Calculated properties

| Formula | Case | Functional | Mean atomic volume [Å^3/atom] | measured |
|---|---|---|---|---|
| 1T-tantalum disulfide | uniaxial [11-20] strain of -2% | r²SCAN+D3(BJ) | 19.1 | unstrained TaS2 (Fmm2): volume 35.06 Å³/atom (diffraction) |